{"compound": "layered LiRhO2", "method": "DFT-PBEsol", "VRH shear modulus G [GPa]": 50.53, "isotropic Young's modulus in the Voigt–Reuss–Hill (VRH) scheme [GPa]": 134.2, "C11 [GPa]": 259.1, "C12 [GPa]": 121.4, "C13 [GPa]": 75.09}
{"compound": "Al3PAsSb", "space_group": "P3m1", "method": "DFT-PBEsol", "VRH shear modulus G [GPa]": 36.82, "isotropic Young's modulus in the Voigt–Reuss–Hill (VRH) scheme [GPa]": 93.40, "C11 [GPa]": 122.1, "C12 [GPa]": 41.56, "C13 [GPa]": 35.71}
{"compound": "Sc2GaN3", "space_group": "P-3m1", "method": "MACE-MPA-0 (machine-learned potential)", "VRH shear modulus G [GPa]": 114.7, "isotropic Young's modulus in the Voigt–Reuss–Hill (VRH) scheme [GPa]": 289.6, "C11 [GPa]": 394.0, "C12 [GPa]": 130.1, "C13 [GPa]": 93.87, "C33 [GPa]": 406.4}
{"compound": "Mg3CdZn2Te6", "space_group": "P3m1", "method": "PET-OMat-S (machine-learned potential)", "VRH shear modulus G [GPa]": 14.41, "isotropic Young's modulus in the Voigt–Reuss–Hill (VRH) scheme [GPa]": 38.22, "C11 [GPa]": 56.33, "C12 [GPa]": 28.83, "C13 [GPa]": 23.22, "C33 [GPa]": 66.54}
{"compound": "CoMnCSe", "space_group": "Pmn2_1", "method": "MACE-MPA-0 (machine-learned potential)", "VRH shear modulus G [GPa]": 36.59, "isotropic Young's modulus in the Voigt–Reuss–Hill (VRH) scheme [GPa]": 96.78}
{"compound": "rock-salt germanium telluride", "method": "DFT-PBEsol", "VRH shear modulus G [GPa]": 47.34, "isotropic Young's modulus in the Voigt–Reuss–Hill (VRH) scheme [GPa]": 111.4, "C11 [GPa]": 177.2, "C12 [GPa]": -2.39, "C44 [GPa]": 29.92, "experimental value": "GeTe (R3m): shear modulus = 20 GPa (resonant ultrasound spectroscopy at room temperature); GeTe (rhombohedral, R3m): Young's modulus = 58.5 GPa (ceramic, 300 K, derived from ultrasonic sound velocities)"}
{"compound": "Au2CuIn", "space_group": "P3m1", "method": "SevenNet-l3i5 (machine-learned potential)", "VRH shear modulus G [GPa]": 10.30, "isotropic Young's modulus in the Voigt–Reuss–Hill (VRH) scheme [GPa]": 29.79, "C11 [GPa]": 91.25, "C12 [GPa]": 82.41, "C13 [GPa]": 88.32, "C33 [GPa]": 155.7}
{"compound": "Lu2YN3", "space_group": "Immm", "method": "SevenNet-0 (machine-learned potential)", "VRH shear modulus G [GPa]": 102.9, "isotropic Young's modulus in the Voigt–Reuss–Hill (VRH) scheme [GPa]": 253.4}